Computed values

We ran r2SCAN+rVV10 on the (11$\bar{2}$6) surface of NO$_{2}$ (nitrogen dioxide) [R$\bar{3}$] (remark: perhaps lowered by a distortion) and found that its surface energy per unit area is 0.04 J m⁻².
When FeIr [P6$_{3}$/mmc] is calculated with DFT-r2SCAN, the calculated VBM–CBM gap is 0.00 eV.
When Mn13O16(PO4)2 [I4122] is calculated with r2SCAN+U, the max. atomic moment is 4.24 Bohr magnetons, the magnetization is 1.48 T and the FM stabilisation energy against the most favourable competing order is 13 meV per magnetic atom.
When Sr$_{2}$CoPdO$_{4}$ [P2/m] is calculated with r2SCAN+U, the mass density is 6.08 g/cm^3 and the signed distance to the hull of all other phases (positive above) is 59 meV atom⁻¹.
When Ti$_{2}$(CN$_{2}$)N$_{2}$ [C2/m] is calculated with r2SCAN+rVV10, the volume is 12.1 Å3/atom.
When Co$_{5}$AlSi$_{2}$(001) surface [Immm] is calculated with DFT-r2SCAN, the surface energy per unit area is 1.99 J m⁻².
When FeTa$_{2}$Te$_{6}$ [C2/m] is calculated with r2SCAN+rVV10, the volume is 26.0 Å3/atom.
When the (101) surface of Ca2Si [P4/nmm] is calculated with DFT-r2SCAN, the VBM depth below vacuum is 2.42 eV.
We ran DFT-HSE06 on GeS$_{2}$ (germanium disulfide) [P$\bar{4}$2c] and found that its net magnetic moment μ is 0.00 μB per atom.
When SiP2N4S [Pca21] is calculated with r2SCAN+rVV10, the volume is 12.9 Å3/atom.
When ordered W$_{1.5}$Mo$_{1.5}$Co$_{2}$BeC [F$\bar{4}$3m] is calculated with DFT-r2SCAN, the max. atomic moment is 1.71 Bohr magnetons, the magnetization is 0.00 T, the abs(P(E$_{F}$)) is 3 % and the FM stabilisation energy against the most favourable competing order is -13 meV per magnetic atom.
We ran DFT-r2SCAN on TiNi$_{6}$Ge [P4/mmm] and found that its volume is 11.2 Å3/atom.
We ran DFT-r2SCAN on PdTi$_{4}$N$_{3}$ [P6$_{3}$/mmc] and found that its G is 89.8 GPa and its elastic modulus (E) is 239 GPa.
We ran DFT-r2SCAN on CaMnZnP$_{2}$ [P3m1] and found that its bulk modulus is 69 GPa.
We ran DFT-r2SCAN on GeN [P6$_{3}$/mmc] and found that its net magnetic moment μ is 0.00 μB per atom.
When NbCrC [P4/nmm] (double counting: fixed, bands: pbesol, kelvin: 600) is calculated with PBEsol+DMFT at 600 K with a fixed double counting, the magnetic-ion contribution to the states at the poorer edge of the DMFT gap (0 if there is no gap or a wide band sets it) is 0.00 %.
When Co$_{3}$ZrO$_{5}$ [P2$_{1}$/m] is calculated with r2SCAN+U, the net magnetic moment μ is 0.00 μB per atom.
When SrTl$_{2}$ [P6$_{3}$/mmc] is calculated with DFT-r2SCAN, the energy liberated on incorporation of N$_{2}$ is 0.52 eV per molecule and the gravimetric N$_{2}$ uptake in the first step is 5.6 %.
We ran DFT-r2SCAN on YAu$_{3}$O$_{6}$ [C2/m] and found that its volume is 13.5 Å3/atom.
We ran r2SCAN+rVV10 on K$_{2}$TeSe$_{2}$ [Cmc2$_{1}$] and found that its mass density is 3.86 g/cm^3, its signed distance to the hull of all other phases (positive above) is -47 meV atom⁻¹ and its atomization energy per atom is 2.93 eV atom⁻¹.
When AlPO4 (P3221) is measured, the electronic permittivity is 2.35 (along c, optical value quoted from Weber's handbook). We ran DFT-r2SCAN on AlPO$_{4}$ (aluminum phosphate) [P222$_{1}$] and found that its high-frequency dielectric constant ε$_{∞}$ (r2SCAN) is 2.28.
We ran r2SCAN+rVV10 on SiO [Pmna] and found that its volume is 15.9 Å3/atom.
We ran r2SCAN+DMFT at 600 K with a fixed double counting, paramagnetic on Ti$_{4}$Fe$_{8}$Sn$_{3}$Sb [Pm$\bar{3}$m] (double counting: fixed, bands: r2scan, kelvin: 600) and found that its calculated paramagnetic-phase band gap from dynamical mean-field theory is 0.0 eV, its largest long-lived local moment of the paramagnet along a single axis from dynamical mean-field theory is 0.40 Bohr magnetons and its largest instantaneous local magnetic moment along one axis from DMFT is 1.71 Bohr magnetons.
We ran DFT-r2SCAN on Na$_{3}$Cu$_{4}$O$_{8}$ [C2/m] and found that its mass density is 4.21 g/cm^3, its signed distance to the hull of all other phases (positive above) is 71 meV atom⁻¹, its atomization energy per atom is 3.73 eV atom⁻¹ and its electronic DOS g(E$_{F}$) is 0.37 per eV per atom.